Simulation summary

Within PBEsol, Pb8S3Se4Te (space group #123) is found to have a volume of 28.1 Å³ per atom.
PtNi3Ge4 (space group #6) was studied in r²SCAN, where its volume equals 14.1 Å³ per atom.
Within PBEsol, Cs2Rb2KCuSb2 (space group #166) (under biaxial strain of +2% in the (10-10) plane) is found to have a volume of 40.5 Å³ per atom.
Within MACE-MPA-0 (machine-learned potential), Zn7CuO8 (space group #123) is found to have a volume of 10.1 Å³ per atom.
Pd2ScTe3 (space group #164) was studied in HSE06, where its volume equals 24.3 Å³ per atom.
Within MACE-MPA-0 (machine-learned potential), VPd4Si5 (space group #156) is found to have a volume of 16.0 Å³ per atom.
CClP (space group #107) was studied in MACE-MPA-0+D3(BJ) (machine-learned potential), where its volume equals 35.0 Å³ per atom.
ErPdSb (space group F-43m) was studied in PBEsol, where its volume equals 23.0 Å³ per atom.
AuSnBi (space group I4mm) was studied in r²SCAN+rVV10, where its volume equals 24.8 Å³ per atom.
Au2SbSe (space group #166) was studied in HSE12s, where its volume equals 21.6 Å³ per atom.
Within r²SCAN, wurtzstannite Cu2HgGeS4 (4 GPa) is found to have a volume of 19.0 Å³ per atom. Measurements on Cu2HgGeS4 (I-42m) at ambient pressure find a volume of 19.84 Å³/atom (diffraction).
Pb3Ti2O5F4 (space group #139) (8 GPa) was studied in r²SCAN, where its volume equals 12.1 Å³ per atom.
Within r²SCAN, TiNi4Zn2Ge (space group P4/mmm) (P4/mmm order with 33% unlike pairs) is found to have a volume of 12.0 Å³ per atom.
NaZnSb (space group #129) (under biaxial strain of -1.5% in the (001) plane) was studied in PBEsol, where its volume equals 23.4 Å³ per atom. In experiments on unstrained NaZnSb (P4/nmm), the volume is 24.61 Å³/atom (diffraction).
PbSnZn2Se4 (space group #160) was studied in PET-OMat-S (machine-learned potential) (remark: doubtful: it relaxed to a cell whose proportions differ from the given one's by over 8%), where its volume equals 27.9 Å³ per atom.
C4H5NO4S (space group #2) was studied in PET-MAD-S 1.6+D3(BJ) (machine-learned potential), where its volume equals 9.9 Å³ per atom. Experimentally, C4H5NO4S (P-1) has a volume of 10.29 Å³/atom (150 K, diffraction).
V2CrRh5 (space group #38) (50% unlike-species pairs, Amm2 ordering) was studied in r²SCAN+rVV10, where its volume equals 13.1 Å³ per atom.
Within MACE-MPA-0 (machine-learned potential), Zr3Sn (space group #194) is found to have a volume of 22.3 Å³ per atom. In the lab, Zr3Sn (Pm-3n) shows a volume of 22.31 Å³/atom (diffraction).
Mg2HgZnTe4 (space group Cm) was studied in PBEsol, where its volume equals 32.2 Å³ per atom.
Within r²SCAN, Ti2Rh (space group #139) is found to have a volume of 15.2 Å³ per atom.
Within CHGNet 0.3.0 (machine-learned potential), Sr2MoO5 (space group #5) is found to have a volume of 18.0 Å³ per atom.
Ta7Ge (space group Pm-3) was studied in HSE06, where its volume equals 17.8 Å³ per atom.
Within r²SCAN, In3NAs2 (space group P3m1) is found to have a volume of 23.9 Å³ per atom.
Within vdW-DF3-opt1, BiSbP2Te6 (space group #8) (under biaxial strain of -1.5% in the (100) plane) is found to have a volume of 29.4 Å³ per atom.